Simulation summary

formula & space group & case & experiment & functional & remark & result \\
\hline
WMoSi$_{4}$ & P2$_{1}$/m & neutral Si monovacancy (next to 3 Mo, 5 Si and 2 W), 24-atom cell & - & r2SCAN meta-GGA & - & DOS within ~0.4 eV of E$_{F}$ 0.366 states/eV per atom \\
NbMoReS$_{6}$ & - & neutral S monovacancy (next to 2 Mo and 1 Nb) in a sheet, 27-atom cell, from the pure elements & - & PET-OMAD-S (machine-learned potential) & - & E$_{form}$ 2.82 eV \\
Nb$_{2}$Se$_{3}$Te & P3m1 & neutral Te-on-Se antisite defect (site 2 of 3), under +1% of biaxial strain in the (0001) plane, 24-atom cell, from the pure elements & - & PBE+D3(BJ) & - & E$_{form}$ 0.57 eV \\
MgCd$_{2}$ZnO$_{4}$ & Pmmm & - & - & DFT (PBE) & doubtful: it includes the strain energy of another functional's geometry & formation energy per atom -1.36 eV/atom \\
Sn$_{2}$Si$_{4}$C$_{3}$Ge$_{3}$ & Cm & - & - & DFT (PBEsol) & - & DOS within ~0.4 eV of E$_{F}$ 0.156 states/eV per atom \\
Mg8Ge8SN15 & P1 & - & - & DFT (PBEsol) & - & unit cell dimension a 7.697 angstrom; lattice parameter b 7.713 angstrom; c-axis lattice parameter 8.510 angstrom \\
Si$_{2}$GeN$_{4}$ & P2$_{1}$/m & - & - & HSE06 hybrid DFT & - & theoretical bandgap energy 5.22 eV \\
cadmium chloride (CdCl$_{2}$) & R-3m & sheet, 2 layers & - & PBE+D3(BJ) & - & ⟨d$_{NN}$⟩ 2.658 angstrom; vertical distance between the top and bottom atoms 8.794 angstrom; average spacing between neighboring layers 5.888 angstrom \\
Au$_{2}$PbP$_{2}$ & Cmcm & S incorporated on the P sublattice, 1 in 12 & - & r2SCAN+rVV10 & doubtful: it includes the strain energy of another functional's geometry & substitutional energy 0.94 eV \\
Ge$_{3}$Si$_{3}$C$_{2}$ & P3m1 & Sb incorporated on the Ge sublattice (next to 1 Ge and 3 Si), 1 in 12 & - & PBE+D3 & - & DOS within ~0.4 eV of E$_{F}$ 0.172 states/eV per atom \\
(100) InAl$_{2}$PAs$_{2}$ surface & I-4m2 & 10.1 Å film & - & DFT (PBEsol) & - & surface energy γ 0.76 J m⁻² \\
(11-20) InAl$_{2}$N$_{2}$P surface & P3m1 & 6.9 Å film & - & DFT (PBEsol) & - & surface energy γ 0.88 J m⁻² \\
hexagonal Li3Sb & P63/mmc & - & band gap 1.0 eV (hexagonal, n-type) & DFT (PBEsol) & - & theoretical bandgap energy 0.42 eV \\
MoSSe & P63mc & sheet, 1 layer & MoSSe (P3m1): band gap 1.96 eV (film, 1 layer, 13 K, scanning tunnelling spectroscopy) & LDA (VWN) & - & theoretical bandgap energy 1.68 eV \\
Cd2SeTe & P3m1 & (11-20) surface, 8.9 Å film & - & DFT-LDA & doubtful: it includes the strain energy of another functional's geometry & surface energy γ 0.31 J m⁻² \\
(001) bcc iron surface & - & 18.4 Å film & - & DFT (PBE) & - & DOS within ~0.2 eV of E$_{F}$ 1.067 states/eV per atom; electron spin polarization in an energy window around E$_{F}$ 8.21 %; highest spin magnetic moment among all atomic sites 2.933 μB \\
ferric oxide (Fe$_{2}$O$_{3}$) & R-3c & (0001) surface plane, 6.6 Å film & - & DFT (PBEsol) & - & ⟨d$_{NN}$⟩ 1.847 angstrom; film thickness measured between the outermost atomic centers 5.149 angstrom; separation of the closest pair of atoms 1.813 angstrom \\
ReAg2Cl6 & R-3 & sheet, 1 layer & - & r2SCAN meta-GGA & - & total magnetic moment per atom 0.33 μB per atom \\
TiMoSi & Ima2 & Ga incorporated on the Si sublattice, 1 in 8 & - & r2SCAN meta-GGA & - & unit cell dimension a 4.968 angstrom; lattice parameter b 6.034 angstrom; c-axis lattice parameter 5.960 angstrom; average distance from the impurity site to the 10 nearest atoms 2.582 angstrom; volumetric strain based on volume per atom 0.682 % \\
(111) L12 Fe$_{3}$Ge surface & - & 6.2 Å film & - & DFT (PBE) & - & total magnetic moment per atom 1.65 μB per atom \\
(001) W$_{3}$Ge$_{2}$Si$_{4}$ surface & C2/m & 9.0 Å film & - & DFT (PBEsol) & - & surface energy γ 2.91 J m⁻² \\
barium triselenide (BaSe$_{3}$) & P-42$_{1}$m & neutral native Se interstitial, 32-atom cell, Se-rich & - & TPSS & doubtful: it includes the strain energy of another functional's geometry & E$_{form}$ 1.46 eV \\
(11-20) Cd$_{2}$ZnTe$_{3}$ surface & P3m1 & 4.6 Å film & - & DFT (PBE) & - & theoretical minimum direct band gap 2.022 eV \\
cobalt antimony sulfide (CoSbS) & P2$_{1}$3 & P incorporated on the S sublattice, 1 in 16 & undoped CoSbS (Pbca): band gap 0.69 eV (polycrystal, Arrhenius slope of the intrinsic resistivity above 700 K) & DFT (PBEsol) & - & theoretical largest energy gap near the Fermi level 0.436 eV; theoretical energy gap between occupied and unoccupied states 0.000 eV \\